At the HSE06 level, tetragonal Be₃MgTe₄ in I4̄2m shows a computed band gap of 2.73 eV. At the HSE06 level, monoclinic Bi₁₇CaMg₁₈Na₁₇Rh in Cm shows a computed band gap of 0.00 eV. According to PBEsol, monoclinic LaLiO₂ in P2₁/c has a computed band gap of 3.74 eV. According to r2SCAN, hexagonal BFe₂ in P6̄2m has a computed band gap of 0.00 eV. Measurements on BFe2 (I4/mcm) find a band gap of 0 eV (a metal, no gap). At the HSE06 level, monoclinic Ca₂NbO₆Rh in P2₁/c shows a computed band gap of 2.72 eV. At the HSE06 level, triclinic CuGa₃Se₅ in P1 shows a computed band gap of 1.87 eV. As measured, CuGa3Se5 (phase not stated) has a band gap of 1.82 eV. At the HSE06 level, Y4N2Te3 in P21/c shows a computed band gap of 2.31 eV. At the HSE06 level, cubic ordered InAs₀.₇₅P₀.₂₅ in P4̄3m shows a computed band gap of 0.66 eV. According to HSE06, orthorhombic ordered K₀.₇₅Na₀.₂₅CuSe in Pmm2 has a computed band gap of 2.47 eV. According to HSE06, orthorhombic GeLaO₄Rb in Pnma has a computed band gap of 5.25 eV. At the HSE06 level, orthorhombic Ba₂S₃Zn in Pnma shows a computed band gap of 2.94 eV. As measured, Ba2S3Zn (Pnma) has a band gap of 3.18 eV (powder, optical absorption spectrum). According to HSE06, monoclinic B₂O₁₃Sn₅ in P2 has a computed band gap of 3.14 eV.